First-principles data

At the G0W0@r²SCAN (with r²SCAN's spin-orbit coupling added) level, Hg2GeSe4 in I-4 shows a theoretical difference between the direct and fundamental band gaps (G0W0+SOC) of 0.00 eV.
According to r²SCAN, Sc3Mg3RhPd2 in P-62m has a theoretical Eg of 0.00 eV.
According to Boltzmann equation in r²SCAN, half-Heusler TaFeSb in F-43m (temperature: 300) has a r²SCAN-calculated mean κph at 300 K of 31.4 W/(m·K). When TaFeSb (F-43m) is measured, the thermal conductivity is 8.8 W/(m K) (polycrystal, 295 K, laser flash).
According to r²SCAN, from the Fermi surface, KY3Zn4Te2 in R-3m has an average plasma frequency ωp of 2.22 eV.
At the r²SCAN level, KP3S2 in P21/m shows a theoretical direct gap Eg^dir of 1.43 eV.
At the r²SCAN level, ScZrTi2Ni2 in Pmc21 shows a width of the photon-energy interval showing hyperbolic behaviour of 0.00 eV, a C* (CIE L*C*h) of 2, a lightness in CIE L*a*b* colour space of 76, a CIELAB a* of 2, a yellowness (b*) of 2 and a lowest plasma energy ħω_p over all polarisations of 1.46 eV.
According to HSE06+D3, CuZn4AsTe3 in P63mc has an E_form of -0.30 eV/atom.
At the rev-vdW-DF2 level, Pt2Al2Si in P-3m1 shows a net magnetization of 0.00 Bohr magnetons per atom.
According to r²SCAN+rVV10, NaBP2O7 in P-1 has an E_form of -2.45 eV/atom.
At the r²SCAN level, Lu3InGe4O14 in R-3m shows a net magnetization of 0.00 Bohr magnetons per atom.
At the r²SCAN+rVV10 level, KCuAl2Se4 in Ama2 (remark: or more) shows a highest hole effective mass in any crystal direction of 50 m0.
According to r²SCAN+rVV10, ordered AgIn0.5Al0.5Te2 in I-4 has a theoretical density of 5.66 g/cm^3, an energy relative to the most stable decomposition products of 0 meV/atom and a cohesive energy of 3.20 eV/atom.
At the r²SCAN level, YGaH in Cmcm shows a V/N of 15.8 Å³/atom.
At the r²SCAN level, La2Yb2Sb3 in I-4 shows a V/N of 31.1 Å³/atom.
At the r²SCAN level, Tl2IBr in P63/mmc shows a net magnetization of 0.00 Bohr magnetons per atom.
At the r²SCAN level, CaCd2As2 in P-3m1 shows a static dielectric constant of 21.7.